Simulation summary

Calculations on hexagonal Zr3B4Se [P-6m2] with DFT-r2SCAN yield a ΔEf of -1.12 eV atom⁻¹.
Calculations on monoclinic Ti2Ta2O9 [C2/m] with DFT-HSE06 yield a net magnetization of 0.00 μB/atom.
With TASK, we obtain for monoclinic La2YWO3N3 [P21] a computed direct–fundamental bandgap difference (TASK) of 0.12 eV.
With r²SCAN+U, we obtain for tetragonal WO3 [P4/ncc] an average volume per atom of 13.5 A^3/atom. In the lab, WO3 (P4/ncc) shows a volume of 13.74 Å³/atom (diffraction).